Simulation summary

With PET-OMat-S (machine-learned potential), we obtain for MoN₂Ti (P6̄, #174) (+3% equibiaxial strain in (0001)) a cell volume per atom of 11.0 A^3/atom. With PBEsol, we obtain for ordered Zr₀.₂₅Ti₀.₇₅Si₂ (Amm2, #38) a cell volume per atom of 14.6 A^3/atom. With rev-vdW-DF2, we obtain for W3MoTe8 (P-6m2) a cell volume per atom of 25.6 A^3/atom. Calculations on BaClP (I4mm, #107) with optB88-vdW yield a cell volume per atom of 32.1 A^3/atom. With PET-OMat-S (machine-learned potential), we obtain for FFeO (Pmn2₁, #31) (-1.2% equibiaxial strain in (001)) a cell volume per atom of 11.5 A^3/atom. Calculations on Ge₂HfSi₆Ti₃ (P2, #3) (at 12 GPa) with PET-OMAD-S (machine-learned potential) yield a cell volume per atom of 13.6 A^3/atom. With SCAN, we obtain for Ge₂HfO₈Sn (Cmmm, #65) a cell volume per atom of 10.8 A^3/atom. Calculations on ordered RuGe₀.₂₅Si₀.₇₅ (R3, #146) with SevenNet-l3i5 (machine-learned potential) yield a cell volume per atom of 13.7 A^3/atom. With GFN1-xTB (tight binding), we obtain for ordered InP₀.₅As₀.₅ (P3m1, #156) a cell volume per atom of 27.2 A^3/atom. With PBEsol, we obtain for GaMgO₄Sc (R3m, #160) a cell volume per atom of 11.2 A^3/atom. Calculations on Al₂As₃Ga₂N (R3m, #160) with GFN1-xTB (tight binding) yield a cell volume per atom of 20.1 A^3/atom. With PBE, we obtain for Fe₂GeTa₃ (Fd3̄m, #227) a cell volume per atom of 14.8 A^3/atom. With SevenNet-l3i5 (machine-learned potential), we obtain for Cu₃NPd (Pm3̄m, #221) a cell volume per atom of 11.7 A^3/atom. Calculations on rutile O₂Ta (P4₂/mnm, #136) (+1% equibiaxial strain in (001)) with PET-MAD-S 1.6 (machine-learned potential) yield a cell volume per atom of 11.8 A^3/atom. When unstrained O2Ta (I41/a) is measured, the volume is 11.31 Å³/atom (diffraction). With PBE, we obtain for Al₂LiNi (Fm3̄m, #225) a cell volume per atom of 12.8 A^3/atom. With r2SCAN, we obtain for CsCl-type CaHg (Pm3̄m, #221) a cell volume per atom of 26.8 A^3/atom. Calculations on FeNiTe₂ (P3̄m1, #164) (-3% equibiaxial strain in (101̄0)) with MACE-MPA-0 (machine-learned potential) yield a cell volume per atom of 18.0 A^3/atom. Calculations on Nb with WC yield a cell volume per atom of 17.7 A^3/atom. Measurements on it find a volume of 18.56 Å³/atom (diffraction). Calculations on rocksalt CsF (Fm3̄m, #225) with PET-OMat-S+D3(BJ) (machine-learned potential) yield a cell volume per atom of 27.7 A^3/atom. In experiments on it, the volume is 27.11 Å³/atom (diffraction). Calculations on NaNbO2S (P4/mmm) (at 20 GPa) with SevenNet-0 (machine-learned potential) yield a cell volume per atom of 13.9 A^3/atom. Calculations on FPbSbSn (Amm2, #38) with rev-vdW-DF2 yield a cell volume per atom of 26.6 A^3/atom. With PBEsol, we obtain for BaO₆PbZr₂ (Pmm2, #25) a cell volume per atom of 14.5 A^3/atom. Calculations on PbF2 (Fm-3m) with PBEsol yield a cell volume per atom of 17.1 A^3/atom. As measured, PbF2 (Fm-3m) has a volume of 17.46 Å³/atom (diffraction). Calculations on N₂OTiZr (Cm, #8) (-1.6% strain applied along the [100] axis) with MACE-MPA-0 (machine-learned potential) yield a cell volume per atom of 11.4 A^3/atom.